| compound | space group | experiment | theory | average volume per atom [Å^3/atom] |
|---|---|---|---|---|
| SrUVO6 | P312 | - | r2SCAN+U | 14.7 |
| Ce₂Rb₅Cl₁₂ | C2/m | - | r2SCAN+U | 33.1 |
| IrCoYSi₂ | I4̄m2 | - | r2SCAN meta-GGA | 15.5 |
| YCo3Si2 | Imma | - | r2SCAN meta-GGA | 13.3 |
| Sr6Bi2Al12O27 | R3 | - | r2SCAN meta-GGA | 13.9 |
| YNaK₂Cl₆ | P2₁/c | - | r2SCAN+rVV10 | 27.4 |
| PdNa₂P | Cmcm | - | r2SCAN meta-GGA | 20.2 |
| NpBaNaCl₆ | P3̄1c | - | r2SCAN+rVV10 | 31.6 |
| RuLu | Pm3̄m | volume 18.45 Å³/atom (diffraction) | r2SCAN meta-GGA | 18.2 |
| U2Rh2In | P4/mbm | - | r2SCAN meta-GGA | 21.1 |
| FeTi₁₀As₅ | I422 | - | r2SCAN meta-GGA | 15.4 |
| RhBa₄O₂ | Cmcm | - | r2SCAN+rVV10 | 25.8 |
| YScRu4 | F-43m | - | r2SCAN meta-GGA | 16.9 |
| BaPd8P4 | I4/m | - | r2SCAN meta-GGA | 17.3 |
| Sc4Ir2Ag | R-3m | - | r2SCAN meta-GGA | 19.3 |
| Zn₇Ta₆ | R3̄m | - | r2SCAN meta-GGA | 15.3 |
| Ir₅Ta₄Zr | P4/mmm | - | r2SCAN meta-GGA | 16.2 |
| V₃Sc₂O₈ | P1̄ | - | r2SCAN+U | 10.9 |
| BiAgKF₅ | C2/c | - | r2SCAN meta-GGA | 18.6 |
| SmIrGe2 | Immm | - | r2SCAN meta-GGA | 19.4 |
| Pd₃AgCl₈ | C2/m | - | r2SCAN+rVV10 | 23.3 |
| Cr2N | Pbcn | Cr2N (P-31m): volume 9.97 Å³/atom (diffraction) | r2SCAN meta-GGA | 10.4 |
| Sr₃H₅At | Cmcm | - | r2SCAN meta-GGA | 18.6 |
| Al₄Ag₃ | R3m | - | r2SCAN meta-GGA | 16.4 |
| AgMg₂La | Cmcm | - | r2SCAN meta-GGA | 25.3 |
| argyrodite (Ag₈GeS₆) | - | volume 19.99 Å³/atom (diffraction) | r2SCAN meta-GGA | 20.1 |
| Y2Fe4RhB4 | Fmmm | - | r2SCAN meta-GGA | 12.1 |
| In₃MgLa₄ | I4/mmm | - | r2SCAN meta-GGA | 31.1 |
| C₉H₉F₃N₄O₄ | P1̄ | - | r2SCAN+rVV10 | 9.2 |
| Al₂La₆N | Fm3̄m | - | r2SCAN meta-GGA | 28.9 |
| Zr6NbRh5 | Immm | - | r2SCAN meta-GGA | 17.9 |
| Ga₂Cu₄MnMg | P4/mmm | - | r2SCAN meta-GGA | 13.4 |